Simulation summary

NiHfSi3 (P2/m, no. 10) (ε_biax = +0.8% in the (100) plane) was studied in r2SCAN, where its first-shell Ni bond distance (max.) equals 2.235 Å and its relative change in the (100) interplanar spacing equals -0.523 %.
Within r2SCAN, NiLuLiSi (F-43m, no. 216) (constrained to the LiScNiSi lattice) is found to have a max. atomic spin moment ms of 0.000 μB, a polycrystalline Poisson's ratio ν (Hill average) of 0.260, a speed of sound (longitudinal, polycrystalline) of 5.584 km/s, a polycrystalline transverse sound velocity of 3.178 km/s and a ΘD (elastic) of 446.3 K.
Within SOGGA, C20H16Br4FeS8Se8 (P-1) (-0.5% uniaxial strain along [010]) is found to have a total magnetic moment per atom of 0.08 μB/atom.
Within GW (G0W0@r²SCAN), Hg2Cd4S3Se3 (P3m1) (-0.8% biaxial strain in the (0001) plane) is found to have a calculated smallest valence-to-conduction band gap at the same k-point of 0.798 eV.
Within PBEsol, Rh4Ir2In2BC (I4/mmm) is found to have a formation enthalpy of -0.18 eV/atom.
In4NaI5 (R-3m, no. 166) was studied in HSE06, where its cell volume per atom equals 41.7 Å^3/atom.
Within r2SCAN, BaCrF6 (Fm-3m) (spins parallel) is found to have an average DOS within approximately ±0.4 eV of the Fermi level of 0.522 states/eV per atom, a spin polarization near the Fermi level of 100 % and a max. atomic spin moment ms of 1.670 μB.
Within HSE06+BSE, ScYLa2O6 (P2_1/c, no. 14) (ε_biax = +1.6% in the (001) plane) is found to have a BSE refractive index at 589 nm of 2.119.
C6H5IN2 (P-1, no. 2) (external pressure of 4 GPa) was studied in HSE06+D3, where its calculated band-gap energy equals 2.05 eV.
ordered AlAs0.875Sb0.125 (I-42m, no. 121) was studied in MACE-MPA-0 (machine-learned potential), where its elastic modulus C44 equals 46.41 GPa, its polycrystalline Poisson's ratio ν (Hill average) equals 0.314, its Vickers hardness (empirical model) equals 5.011 GPa, its speed of sound (longitudinal, polycrystalline) equals 5.726 km/s, its polycrystalline transverse sound velocity equals 2.985 km/s and its ΘD (elastic) equals 344.6 K.
Within PBEsol, Li2Ni9Fe (P4/mmm, no. 123) is found to have an average DOS within approximately ±0.4 eV of the Fermi level of 1.081 states/eV per atom, a spin polarization near the Fermi level of -43.45 % and a max. atomic spin moment ms of 2.671 μB.
LiAs3O8 (C2/m, no. 12) (ε_biax = +3% in the (001) plane) was studied in evGW@r²SCAN, where its calculated band-gap energy equals 4.41 eV.
Within MACE-MPA-0 (machine-learned potential), Ni3S (C2/m, no. 12) ([010], [100] shear strain component = +5.4%) is found to have an elastic strain energy of 5.553 meV per atom and a shearing stress (τ) of 2.715 GPa.
Within rev-vdW-DF2, Mo4TaSe10 (P1, no. 1) (external pressure of 1.5 GPa) is found to have a cell volume per atom of 19.9 Å^3/atom.
Sr2RhMnN (P4/mmm) was studied in PBEsol, where its total magnetic moment per atom equals 0.84 μB/atom.
Within LDA, CH4P2S (P21212) (at 0.5 GPa) is found to have a calculated band-gap energy of 0.41 eV.
Cd2Hg2Zn4SeS7 (Pm) was studied in r2SCAN, where its unit cell dimension a equals 6.932 Å, its length of lattice vector b equals 4.003 Å, its lattice constant c equals 13.43 Å, its density ρ equals 5.387 g cm⁻³, its average nearest-neighbor distance equals 2.393 Å and its conventional unit-cell parameter β equals 99.90 degrees.
Within PBEsol, ZnBeCu4Ge2Se6Te2 (Pm, no. 6) (ε_biax = +0.8% in the (001) plane) is found to have an elastic strain energy of 0.973 meV per atom and an average in-plane stress (tensile positive) of 0.965 GPa.
AgRb2F5 (P4/mmm, no. 123) (under uniaxial strain of -1.5% in the [100] direction) was studied in HSE06 (remark: doubtful), where its calculated band-gap energy equals 0.47 eV.
Li2ZrF6 (P-31m) was studied in r2SCAN, where its cell volume per atom equals 10.9 Å^3/atom. Experiment gives it a volume of 11.09 Å³/atom (diffraction).
TiTcNiAl (F-43m) (on the lattice of TiTcPtAl) was studied in r2SCAN, where its elastic modulus C44 equals 85.70 GPa, its max. atomic spin moment ms equals 0.000 μB, its polycrystalline Poisson's ratio ν (Hill average) equals 0.244, its speed of sound (longitudinal, polycrystalline) equals 6.263 km/s, its polycrystalline transverse sound velocity equals 3.643 km/s and its ΘD (elastic) equals 494.6 K.
Within BEEF-vdW, AuSbSn (R-3m, no. 166) is found to have a cell volume per atom of 28.3 Å^3/atom.
Within PBEsol, Hg3PbTe4 (Cm, no. 8) (remark: doubtful: a label or description may not fit the structure that was computed) is found to have an average DOS within approximately ±0.4 eV of the Fermi level of 0.240 states/eV per atom and a ΔE relative to the Amm2 configuration of -0.047 meV per atom.
Within optPBE-vdW, In3Ag2Co2Sb3 (P3m1) (on the lattice of In3Cu2Co2Sb3) is found to have a calculated band-gap energy of 0.00 eV.
CaRb2Se2O8 (R-3m, no. 166) ((0001) plane strained biaxially by -2.25%, remaining dimensions unchanged) was studied in GLLB-SC, where its electron effective mass m* equals 0.61 m₀.
WTi2IrO8 (Cmm2) (at 15 GPa) was studied in r2SCAN, where its cell volume per atom equals 10.3 Å^3/atom.
Ga6NPAs4 (Pm, no. 6) was studied in MACE-MPA-0 (machine-learned potential) (remark: without LO-TO splitting), where its highest phonon wavenumber at q = 0 (without LO–TO splitting) equals 457 cm^-1.
Al2CrTa3C2 (P3m1, no. 156) was studied in r2SCAN, where its average DOS within approximately ±0.2 eV of the Fermi level equals 0.358 states/eV per atom.
Within LDA, Zn2PbCs2S4 (C2/m, no. 12) (remark: doubtful: it includes the strain energy of another functional's geometry) is found to have a formation enthalpy of -0.98 eV/atom.
Within WC, PbAl2ZrO6 (Amm2) (remark: doubtful: it includes the strain energy of another functional's geometry) is found to have a formation enthalpy of -2.72 eV/atom.
Within rev-vdW-DF2, TaMo3Se7Te (P3m1) is found to have a formation enthalpy of -0.65 eV/atom.
Within HSE06, ordered Sr0.75Ca0.25NiO2 (Pm, no. 6) is found to have a max. atomic spin moment ms of 1.709 μB.